Computed values

rhombohedral cadmium sulfide (space group R3m, No. 160) | DFT (LDA) | computed E_gap: 1.22 eV [experiment: CdS (P63mc): band gap 2.42 eV (bulk)]
B2 IrAl, at 4 GPa | DFT-r2SCAN | computed E_gap: 0.00 eV
orthorhombic carbon diselenide (space group Pbcn, No. 60), at 6 GPa | HSE06+D3(BJ) | computed E_gap: 1.25 eV
monoclinic Zn2Co (space group C2/m, No. 12) | PBEsol+DMFT | computed E_gap: 0.00 eV
V6Cr2Mo3In (space group Immm) | optB86b-vdW | computed E_gap: 0.00 eV
trigonal CoNiW2P4 (space group P-3m1, No. 164) | PBEsol+DMFT | computed E_gap: 0.00 eV
Ca3RuFe2O9 (space group P4/mmm) | PBEsol+SOC | computed E_gap: 0.00 eV
2H-tungsten disulfide | HSE06+D3 | computed E_gap: 1.68 eV [experiment: band gap 1.32 eV (indirect, bulk)]
kyanite (Al2SiO5) (space group P-1, No. 2), -2.4% uniaxial strain along [100] | PBE0@PBE | computed E_gap: 8.62 eV [experiment: unstrained Al2SiO5 (kyanite, P-1): band gap 9.4 eV (300 K, normal-incidence specular reflectance)]
triclinic TiTeSe4O12 (space group P-1, No. 2) | vdW-DF3-opt2 | computed E_gap: 1.96 eV
tetragonal Lu4CuIn3 (space group P4/mmm, No. 123), +2.4% biaxial strain in the (001) plane | DFT-r2SCAN | computed E_gap: 0.00 eV
Rb2NaFeBr6 (space group Fm-3m) | mBEEF (remark: not the ground state) | computed E_gap: 1.15 eV
La2Ni4ZnGa3 (space group P-4m2) | TPSS | computed E_gap: 0.00 eV
trigonal ZnHg2STe2 (space group P3m1, No. 156) | DFT-PBEsol | computed E_gap: 0.00 eV
monoclinic CeY3Rh4P4 (space group C2, No. 5), +2% biaxial strain in the (001) plane | vdW-DF2 | computed E_gap: 0.00 eV
tetragonal UGeTe (space group I4/mmm, No. 139) | DFT-PBEsol | computed E_gap: 0.00 eV
monoclinic strontium pyroantimonate (space group C2/m, No. 12) | sX-LDA | computed E_gap: 4.01 eV [experiment: Sr2Sb2O7 (weberite, Imma): band gap 4.0 eV]
rock-salt hafnium nitride | r2SCAN+SOC | computed E_gap: 0.00 eV [experiment: band gap 0 eV (a metal, no gap)]
monoclinic AgH4C2N3Te2 (space group P2_1/c, No. 14) | revPBE0 | computed E_gap: 4.00 eV
GaBSi4As2 (space group I-4) | TASK | computed E_gap: 0.46 eV
SnBr2I2 (space group C2/c), at 1.5 GPa | DFT (LDA) | computed E_gap: 1.69 eV
orthorhombic BaPbTi2O6 (space group Amm2, No. 38), +0.8% uniaxial strain along [010] | DFT-r2SCAN | computed E_gap: 2.72 eV
MgLaNi2P2 (space group P-3m1) | HSE12s | computed E_gap: 0.00 eV
B20 iron monosilicide, -4.5% biaxial strain in the (110) plane, other dimensions held | N12 (remark: doubtful: the gap is so narrow that the bands may be crossed or inverted) | computed E_gap: 0.11 eV [experiment: unstrained FeSi (B20 cubic chiral, P213): band gap 0.06 eV (single crystal, electrical resistivity)]